Calculations on Zn3Ba2 (space group R-3m) (at the lattice parameters of Ba2Au3) with r²SCAN yield a bulk resistivity × MFP, c direction of 34.47 10⁻¹⁶ Ω m². Calculations on InCuSe2 (space group Pm) (under an applied pressure of 0.5 GPa) with rVV10 yield a calculated energy gap of 0.00 eV. Experimentally, InCuSe2 (phase not stated) has a band gap of 1.04 eV (direct, p-type). With HSE06, we obtain for RbMgRhH6 (space group F-43m) a calculated direct band gap of 4.422 eV. With MACE-MPA-0 (machine-learned potential), we obtain for Bi4YLa3 (space group Cmmm) a G_VRH of 29.10 GPa, an E_VRH of 72.60 GPa, a νH of 0.247, a polycrystalline longitudinal elastic wave velocity vl of 3.339 km/s, a vt (polycrystal) of 1.935 km/s and a Debye temperature from elastic wave velocities of 193.9 K. Calculations on WGe5C6 (space group C222) (at 12 GPa) with GFN1-xTB (tight binding) yield a lowest ω_opt(Γ) (< 0 if imaginary) of 95.32 cm⁻¹. Calculations on PtV5 (space group Cmmm) with PBEsol yield a volume per atom of 13.2 A^3/atom. With HSE06, we obtain for Zn3Cd2Se3Te2 (space group R3m) an electron effective mass of 0.12 mₑ. Calculations on Al3AuFeMn (space group I4/mmm) with HSE06 (remark: doubtful: it relaxed to a cell whose proportions differ from the given one's by over 8%) yield a formation energy per atom of -0.15 eV atom⁻¹. Calculations on ordered Ga0.5Al0.5As (space group P2/m) with PBEsol (remark: doubtful: the gap is so narrow that the bands may be crossed or inverted) yield a calculated energy gap of 0.04 eV. Calculations on Pb3SeTe2 (space group Immm) with rSCAN (remark: doubtful: it includes the strain energy of another functional's geometry) yield a formation energy per atom of -0.54 eV atom⁻¹. With r²SCAN, we obtain for HfBC (space group P63/mmc) a bulk resistivity × MFP, c direction of 6.344 10⁻¹⁶ Ω m². Calculations on CdZn2HgSSe3 (space group Cm) (under biaxial strain of +1.5% in the (001) plane) with AM05 yield a volume per atom of 25.0 A^3/atom. With PBEsol, we obtain for AgPdMg2 (space group Fm-3m) a formation energy per atom of -0.47 eV atom⁻¹. With GW (G0W0@PBEsol), we obtain for Pd (uniaxial strain ε = -1.6% along [111]) a DOS within ~0.2 eV of EF of 2.240 states/eV per atom and a mean carrier speed at the Fermi energy of 3.011 10⁵ m/s. With PBEsol, we obtain for GaAlTa8Ge2 (space group P422) (under biaxial strain of +2.4% in the (001) plane) a lowest ω_opt(Γ) (< 0 if imaginary) of 86.83 cm⁻¹. With r2SCAN+D3(BJ), we obtain for Ir4P4Te3S (space group R3) (-1.5% biaxial strain in the (0001) plane) an E_strain of 8.039 meV atom⁻¹ and a mean in-plane stress (negative in compression) of -4.997 GPa. Calculations on Hf2La2O7 (space group C2/m) (at the lattice parameters of La2Ti2O7) with r²SCAN yield a mean nearest-neighbour (NN) spacing of 2.004 Å and an avg. NN distance at the Hf site (4 neighbors) of 1.944 Å. With B3LYP, we obtain for Hg4SnSe5 (space group I-4) a calculated direct band gap of 1.800 eV. With PBEsol, we obtain for chalcopyrite ZnSnP2 (space group I-42d) (+1.6% biaxial strain in the (100) plane) a lowest ω_opt(Γ) (< 0 if imaginary) of 80.79 cm⁻¹, a lattice thermal conductivity at room temperature, averaged over x, y and z of 35.98 W/(m K), a κL (⊥ c, 300 K) of 35.17 W/(m K), a phonon thermal conductivity along the c-axis at room temperature of 37.60 W/(m K) and a lattice thermal conductivity (κxx + κyy + κzz)/3 at room temperature with one isotope per element of 41.16 W/(m K). In experiments on unstrained ZnSnP2 (I-42d), the thermal conductivity is 4.2 W/(m K) (polycrystal, 300 K, flash thermal diffusivity). With HSE06+D3(BJ), we obtain for MgTe (space group P-3m1) a calculated energy gap of 2.70 eV. Experimentally, MgTe (F-43m) has a band gap of 3.5 eV (quoted in the Experimental column of Table 1). Calculations on AuH4WNS4 (space group I-4) with LDA yield a formation energy per atom of -0.49 eV atom⁻¹. Calculations on Zn2Ni3La (space group Cmmm) with MACE-MPA-0 (machine-learned potential) yield a G_VRH of 41.14 GPa, an E_VRH of 107.9 GPa, a νH of 0.311, a polycrystalline longitudinal elastic wave velocity vl of 4.357 km/s, a vt (polycrystal) of 2.282 km/s and a Debye temperature from elastic wave velocities of 304.0 K. With DD-r2SCANH, we obtain for MgBaAsH (space group P3m1) a calculated energy gap of 2.90 eV. With PBEsol, we obtain for MoWTaP3 (space group R3) a DOS within ~0.2 eV of EF of 0.481 states/eV per atom, a G_VRH of 139.7 GPa, an E_VRH of 349.9 GPa, an elastic modulus C11 of 345.2 GPa, an elastic modulus C12 of 134.9 GPa and an elastic modulus C13 of 179.8 GPa. With vdW-DF-cx, we obtain for AuPbSnCl7 (space group P1) (remark: doubtful) an electron effective mass of 2.11 mₑ. Calculations on AlGa2InP4 (space group C2/m) with GFN1-xTB (tight binding) yield a lowest ω_opt(Γ) (< 0 if imaginary) of 72.68 cm⁻¹. With HSE06, we obtain for Ta3Ru (space group P4/mmm) a DOS within ~0.2 eV of EF of 0.297 states/eV per atom and a mean carrier speed at the Fermi energy of 7.290 10⁵ m/s. With r²SCAN, we obtain for rocksalt GaN (space group Fm-3m) (remark: without LO-TO splitting) a highest optical phonon frequency at Γ of 264 cm⁻¹. Measurements on GaN (F-43m) find a highest zone-centre phonon of 552 cm⁻¹. Calculations on SiC (space group P42/mnm) with LDA yield a calculated energy gap of 1.96 eV. As measured, SiC (6H, P63mc) has a band gap of 3.0 eV (indirect). Calculations on NiVBaP2 (space group I-4m2) (under biaxial strain of +1.6% in the (110) plane) with SevenNet-0 (machine-learned potential) yield a volume per atom of 19.7 A^3/atom. Calculations on AgInTe2 (space group I-42d) with PBEsol+SOC (remark: doubtful: it includes the strain energy of another functional's geometry) yield a formation energy per atom of -0.21 eV atom⁻¹. Experiment gives AgInTe2 (I-42d) a formation enthalpy of -0.298 eV per atom (at 298 K, by electromotive force measurements). Calculations on ordered Sn0.1Si0.3Ge0.6 (space group Cm) (under +2.25% shear between [010] and [100]) with r²SCAN yield a calculated direct band gap of 0.799 eV.